Simulation summary

Compound & Space group & Method & Computed band gap [eV] & observed \\
\hline
rhombohedral LaAlO3 & R-3c & HSE06@PBE & 5.7 & band gap = 5.6 eV (single crystal, optical measurement) \\
tetragonal yttrium tantalate (YTaO4) & #115 & GW (G₀W₀@PBE) & 3.7 & YTaO4 (phase not stated): optical gap = 5.1 eV (undoped, absorption and luminescence spectra) \\